crystal  space group  system  theory  remark  result  experiment
cubic perovskite BaMoO3  -  pressure: 20 GPa  WC  -  average DOS within approximately ±0.2 eV of the Fermi level 0.337 states/eV per atom  -
Ga2S2Te  No. 109  +3.6% biaxial strain parallel to (001)  SevenNet-l3i5 (machine-learned potential)  -  cell volume per atom 28 Å³ per atom  -
zinc-blende ZnS  No. 216  +2% (111) biaxial strain, out-of-plane dimension fixed  HSE06  -  calculated E_g (direct) 2.676 eV  unstrained ZnS (cubic, F-43m): band gap = 3.8 eV (single crystal)
GaAlSb2  P3m1  -0.5% biaxial strain in the (10-10) plane  PBEsol  -  lowest zone-center optical phonon frequency (negative if imaginary) 30.18 1/cm  -
Mo2SeTe3  No. 156  under uniaxial strain of -2% in the [0001] direction  GW (G₀W₀@PBE)  -  calculated band-gap energy 0.8 eV  -
Fe2CoNiB4  Pm  +2% biaxial strain in the (001) plane, other dimensions held  PET-OMat-S (machine-learned potential)  -  elastic strain energy 11.92 meV/atom; mean in-plane stress σ_∥ (positive = tensile) 11.54 GPa  -
Sc3YIn2B3N9  No. 157  -  SevenNet-0 (machine-learned potential)  without LO-TO splitting  ω_max(Γ) 1372 1/cm  -
LuHf2NbO8  No. 35  -  MACE-MPA-0 (machine-learned potential)  -  Voigt–Reuss–Hill shear modulus 89.34 GPa; E_VRH 231.5 GPa; isotropic Poisson ratio (VRH) 0.296; polycrystalline longitudinal sound velocity 6.175 km s⁻¹; transverse elastic wave velocity in the polycrystal 3.326 km s⁻¹; Θ_D (elastic) 471.3 K  -
ZrV2Nb2N5  No. 44  -  PBE  -  calculated band-gap energy 0.0 eV  -
zirconium mononitride (ZrN)  No. 194  -1.5% biaxial strain parallel to (11-20)  LDA  -  average DOS within approximately ±0.2 eV of the Fermi level 0.242 states/eV per atom; elastic strain energy 9.845 meV/atom; mean in-plane stress σ_∥ (positive = tensile) -9.399 GPa  -
Al3AsSb2  No. 156  [0001]–[1-100] shear strain: +4.5%  PBEsol  -  elastic strain energy 4.866 meV/atom; τ_shear 1.292 GPa  -
SnGeSiN4  No. 6  -1.5% biaxial strain parallel to (100)  PBE0@PBE  -  calculated band-gap energy 3.4 eV  -
PtNiAl2  No. 123  [010]–[001] shear strain: +3.38%  CHGNet 0.3.0 (machine-learned potential)  -  elastic strain energy 2.591 meV/atom; τ_shear 1.876 GPa  -
Ag3SbO4  No. 218  -  PBEsol  doubtful  average DOS within approximately ±0.4 eV of the Fermi level 0.184 states/eV per atom  -
cesium lead triiodide (CsPbI3)  No. 221  -  PBE+D3  -  electron band mass 0.15 m_e  -
W3CrN4  No. 156  -  PBE  -  cell volume per atom 12 Å³ per atom  -
KScTi2O6  P4/mmm  -  PBEsol  -  calculated band-gap energy 1.4 eV  -
rock-salt indium(III) nitride  -  -  LAK  -  cell volume per atom 13 Å³ per atom  InN (P63mc): volume = 15.39 Å³/atom (diffraction)
WHf2SiO8  No. 6  -  PBEsol  -  average DOS within approximately ±0.4 eV of the Fermi level 0.237 states/eV per atom  -
AlCu  No. 221  -  EAM (force field)  -  cell volume per atom 11 Å³ per atom  AlCu (C2/m): volume = 14.03 Å³/atom (diffraction)
Sr2ZrTiO6  P4mm  -  HSEsol  -  calculated E_g (direct) 3.829 eV  -
Cu4Cl3Br  No. 156  -  PBE0  -  calculated E_g (direct) 2.288 eV  -
RuVO4  No. 65  -  PBE  -  ΔH_f -1.7 eV/atom  -
Mn5CdSe  P4/mmm  +1.6% biaxial strain in the (001) plane  PBEsol  -  cell volume per atom 14 Å³ per atom  -
NbW2Si6  C222  +3% uniaxial strain along [100]  PET-OMAD-S (machine-learned potential)  -  cell volume per atom 14 Å³ per atom  -
B2NP  No. 187  -  rVV10  -  crystallographic density D_x 2.160 g/cm³; mean NN distance 1.691 Å; lattice constant a 2.929 Å; length of lattice vector c 6.890 Å; mean P-site bond distance (CN = 3) 1.691 Å  -
InGa3O6  No. 146  +2% biaxial strain parallel to (0001)  PET-OMAD-S+D3(BJ) (machine-learned potential)  -  cell volume per atom 11 Å³ per atom  -
Tl3Cl2Br  No. 187  -  PBEsol  -  cell volume per atom 32 Å³ per atom  -
Cu2GaAl2  No. 156  pressure: 4 GPa  PBEsol  -  ΔV/V -3.393 %  -
InAlAsSb  No. 25  -  PBE  without LO-TO splitting  ω_max(Γ) 315 1/cm  -
SnPtS2Se2  No. 10  -  PBE+D3(BJ)  -  incompressibility 43 GPa  -
Al2NAs  No. 8  -  r²SCAN  -  cell volume per atom 16 Å³ per atom  -